compound	symmetry	method	calculated VBM–CBM gap [eV]	expt.
cubic CsRb$_{3}$Cd$_{4}$Cl$_{12}$	#204	HSE	3.45	-
Ru9Rh6PdAu8	P31m	r²SCAN	0.00	-
K2ZnB2O5	C2/c	r²SCAN	4.22	-
alpha-bismuth niobate	-	HSE	4.43	optical gap = 3.08 eV (at an unstated temperature, by diffuse reflectance, on a polycrystal)